With MACE-MPA-0 (machine-learned potential), we obtain for BaBeGeO4 [Cm] a volume per atom of 15.0 Å^3/atom. With PET-OMat-S (machine-learned potential), we obtain for hexagonal LiCuS [P6₃/mmc] a volume per atom of 14.8 Å^3/atom. With DFT-r2SCAN, we obtain for tetragonal WAu₂Ag [P4/mmm] a volume per atom of 16.8 Å^3/atom. With AM05, we obtain for trigonal Al₂BP₃ [P3m1] a volume per atom of 17.6 Å^3/atom. With LAK, we obtain for hexagonal Hf₂GaN [P6₃/mmc] a volume per atom of 15.7 Å^3/atom. With HSEsol, we obtain for L12 Fe3Pt [Pm-3m] a volume per atom of 13.1 Å^3/atom. In the lab, it shows a volume of 14.49 Å³/atom (diffraction). Calculations on tetragonal Mn₂Ru₄Al₃In₃ [I4/mmm] with DFT-r2SCAN (remark: doubtful: two programs disagree under PBEsol) yield a volume per atom of 15.3 Å^3/atom. With DFT-r2SCAN, we obtain for rhombohedral Mg₂CdZnO₄ [R3m] (+1% [0001] uniaxial strain) a volume per atom of 10.4 Å^3/atom. With MACE-MPA-0 (machine-learned potential), we obtain for orthorhombic NaBiHf₂O₆ [Imm2] (-2% [001] uniaxial strain) a volume per atom of 13.4 Å^3/atom. With OFR2, we obtain for cubic cobalt phosphoselenide (CoPSe) [P2₁3] a volume per atom of 14.3 Å^3/atom. Calculations on beta-Sn [I41/amd] (+1.5% uniaxial strain along [100]) with MS-B86bl yield a volume per atom of 27.3 Å^3/atom. Measurements on unstrained Sn (I41/amd) find a volume of 27.05 Å³/atom (diffraction). Calculations on trigonal ordered MgS₀.₅Te₀.₅ [P3m1] with DFT-PBEsol yield a volume per atom of 27.5 Å^3/atom. Calculations on YNi [P21/m] with N12 yield a volume per atom of 19.6 Å^3/atom. As measured, YNi (Pnma) has a volume of 20.34 Å³/atom (diffraction). With PET-MAD-S 1.6+D3(BJ) (machine-learned potential), we obtain for tetragonal AgCuCdGeS₄ [I4̄] a volume per atom of 20.9 Å^3/atom. With PET-OMAD-S (machine-learned potential), we obtain for tetragonal LaFeGe₃ [I4mm] a volume per atom of 18.2 Å^3/atom. Experiment gives it a volume of 19.01 Å³/atom (295 K, diffraction). Calculations on tetragonal BaAu₂O₄ [I4₁/a] (-1.2% [001] uniaxial strain) with WC yield a volume per atom of 15.1 Å^3/atom. Experimentally, unstrained BaAu2O4 (I41/a) has a volume of 15.14 Å³/atom (diffraction). With PET-OMAD-S (machine-learned potential), we obtain for monoclinic RbNaTl₂BrCl₃ [Pm] a volume per atom of 31.4 Å^3/atom. Calculations on tetragonal CuInSiS₄ [I4̄] ((001) in-plane biaxial strain of -0.5%) with r2SCAN+D4 yield a volume per atom of 21.3 Å^3/atom. With MACE-MPA-0 (machine-learned potential), we obtain for hexagonal titanium arsenide (TiAs) [P6̄m2] a volume per atom of 17.3 Å^3/atom. Calculations on tetragonal CaAuZn₂Si [I4mm] (-1.2% [100] uniaxial strain) with r2SCAN+SOC yield a volume per atom of 18.5 Å^3/atom. Calculations on trigonal ScGa₄AlAs₆ [P3m1] with DFT-PBEsol yield a volume per atom of 23.5 Å^3/atom. With SevenNet-0 (machine-learned potential), we obtain for tetragonal Li₃AgCl₄ [I4̄2m] a volume per atom of 22.8 Å^3/atom. With MACE-MPA-0 (machine-learned potential), we obtain for MgCu5 [Cmmm] a volume per atom of 12.9 Å^3/atom. With HISS, we obtain for rhombohedral Ta₂MoN₃ [R32] (+2% [0001] uniaxial strain) a volume per atom of 10.4 Å^3/atom. With DFT-HSE06, we obtain for trigonal Zr₂Cu₄ZnAl [P3̄m1] a volume per atom of 15.4 Å^3/atom. With PET-MAD-S 1.6 (machine-learned potential), we obtain for orthorhombic GaAlBAs₃ [Imm2] a volume per atom of 19.6 Å^3/atom. With DFT-PBEsol, we obtain for tetragonal Pd₅In [P4/mmm] a volume per atom of 15.4 Å^3/atom. With HISS, we obtain for tetragonal MgNb₂Rh₃ [P4/mmm] a volume per atom of 15.1 Å^3/atom. With DFT-r2SCAN, we obtain for rhombohedral LuAuSSe [R3̄m] a volume per atom of 22.5 Å^3/atom. Calculations on L12 TaRh₃ with r2SCAN+SOC yield a volume per atom of 14.4 Å^3/atom. Experimentally, TaRh3 (Pm-3m) has a volume of 14.38 Å³/atom (diffraction). With DFT-PBEsol, we obtain for tetragonal TiNb₃C₂N₂ [I4/mmm] a volume per atom of 10.5 Å^3/atom. Calculations on hexagonal Ti₆HfAl [P6̄m2] with MS-PBEl yield a volume per atom of 17.8 Å^3/atom.